Q: What does WC give for rock-salt gallium telluride (at 2 GPa)?
A: The N(E) within ~0.2 eV of E$_{F}$ is 0.387 states/eV per atom and the average v$_{F}$ is 11.76 10⁵ m/s.

Q: What does DFT (r2SCAN) give for La$_{3}$B$_{2}$C$_{2}$As$_{2}$ [No. 12]?
A: The average As-site bond length (first coordination sphere) is 1.906 angstrom.

Task: estimate the HSE06+D3 result for C$_{8}$H$_{6}$Br$_{4}$ [No. 2] (at 6 GPa).
Answer: longest C–neighbour distance in the first coordination sphere 1.470 angstrom and dilatation ΔV/V -25.06 %

Task: estimate the MACE-MPA-0 (machine-learned potential) result for RhCo$_{2}$Ni$_{9}$ [No. 123].
Answer: Hill shear modulus 102.9 GPa, isotropic Young's modulus in the Voigt–Reuss–Hill (VRH) scheme 267.0 GPa, c$_{11}$ 310.0 GPa, c$_{12}$ 175.8 GPa, c$_{13}$ 173.3 GPa and c$_{33}$ 308.5 GPa

Task: estimate the DFT-PBEsol result for ZrTi$_{4}$Co [No. 123].
Answer: cell volume per atom 16.1 Å3/atom

Q: What does DFT-PBEsol give for Si$_{2}$CN$_{4}$ [No. 41] (-3% biaxial strain in the (010) plane)?
A: The cell volume per atom is 12.7 Å3/atom.

Task: estimate the HSEsol result for FeNiCu2 [I-4m2].
Answer: calculated band gap 0.00 eV

Q: What does r2SCAN+D3(BJ) give for TiPtSe$_{4}$ [No. 10]?
A: The density is 7.056 g cm⁻³, the nearest-neighbor distance averaged over all atoms is 2.530 angstrom, the unit-cell edge length a is 5.919 angstrom, the unit cell dimension b is 3.640 angstrom, the cell parameter along the c axis is 6.104 angstrom and the lattice parameter β (conventional cell) is 91.25 deg.

Task: estimate the DFT-PBEsol result for Zr$_{2}$CN [No. 12].
Answer: N(E) within ~0.2 eV of E$_{F}$ 0.252 states/eV per atom

Task: estimate the DFT-PBEsol result for Ti$_{3}$Cu [No. 221] (-1% biaxial strain in the (110) plane) (remark: doubtful).
Answer: direction-averaged in-plane stress σ$_{ip}$ (positive for tension) -1.032 GPa

Task: estimate the DFT (r2SCAN) result for EuCa$_{6}$ [No. 148] (-1.2% biaxial strain in the (0001) plane).
Answer: spin polarisation near the Fermi level 12.34 % and maximum spin magnetic moment on a single atom 6.692 μB

Q: What does hybrid DFT (HSE06) give for CsRbPtC$_{2}$ [No. 156]?
A: The m$_{e}$* is 0.40 m_e.

Q: What does MACE-MPA-0 (machine-learned potential) give for La$_{2}$RhCd$_{4}$Ge$_{2}$ [No. 139]?
A: The Hill shear modulus is 27.37 GPa, the isotropic Young's modulus in the Voigt–Reuss–Hill (VRH) scheme is 69.86 GPa, the c$_{11}$ is 94.21 GPa, the c$_{12}$ is 39.16 GPa, the c$_{13}$ is 34.89 GPa and the c$_{33}$ is 68.95 GPa.

Task: estimate the DFT (r2SCAN) result for BaLaNiSbO6 [Cm].
Answer: maximum spin magnetic moment on a single atom 1.674 μB

Q: What does DFT-PBEsol give for Ba$_{2}$Hg$_{2}$AsSbF$_{2}$ [No. 99] (remark: doubtful: the cell is unstable against strain in DFT)?
A: The c$_{11}$ is 84.81 GPa, the c$_{12}$ is 35.10 GPa, the c$_{13}$ is 35.83 GPa, the c$_{33}$ is 48.25 GPa and the c$_{44}$ is -21.43 GPa.

Q: What does PBEsol+DMFT give for tetragonal dimolybdenum boride [No. 140] (-0.5% uniaxial strain along [001])?
A: The long-time d-shell moment in the paramagnet (maximum over sites) is 0.112 μB, the max. instantaneous d moment is 1.736 μB and the mass enhancement m*/m is 1.100.

Task: estimate the DFT-PBEsol result for Ca$_{2}$NiGa$_{3}$Al$_{4}$ [No. 115].
Answer: cell volume per atom 18.6 Å3/atom

Task: estimate the vdW-DF result for Ca5B3O9F [Cm] (+6.75% shear strain between [100] and [010]) (remark: doubtful).
Answer: harmonic mean of the directional hole effective masses 6.121 m_e

Task: estimate the PET-OMat-S (machine-learned potential) result for CrZn$_{3}$ [No. 139].
Answer: heat of formation 0.08 eV per atom

In experiments on Fe3Pt (Cu3Au (L1_2) type, ordered, Pm-3m), the saturation moment per atom is 2.2 μB (extrapolated to 0 K, magnetization).
Q: What does DFT (LDA) give for Fe$_{3}$Pt [No. 223] (spins parallel)?
A: The magnetic moment is 2.05 μB/atom.

In experiments on VPt3 (Pm-3m), the saturation moment per atom is 0.025 μB (4.2 K, high-field magnetization to 150 kOe).
Task: estimate the r2SCAN+SOC result for VPt$_{3}$ [No. 194].
Answer: magnetic moment 0.27 μB/atom

Task: estimate the DFT-PBEsol result for NaMnAs$_{2}$ [No. 139] (at 1.5 GPa).
Answer: cell volume per atom 18.9 Å3/atom

Task: estimate the DFT-PBEsol result for Hf2ZrCo3 [P4/mmm].
Answer: unit-cell edge length a 3.111 angstrom, cell parameter along the c axis 9.393 angstrom, density 11.42 g cm⁻³ and nearest-neighbor distance averaged over all atoms 2.681 angstrom

In the lab, unstrained InGaZnO4 (amorphous) shows an electron mass of 0.34 m_e.
Q: What does DFT (r2SCAN) give for InGaZnO4 [R3m] (+3% biaxial strain in the (11-20) plane, other dimensions held)?
A: The m$_{e}$* is 0.20 m_e.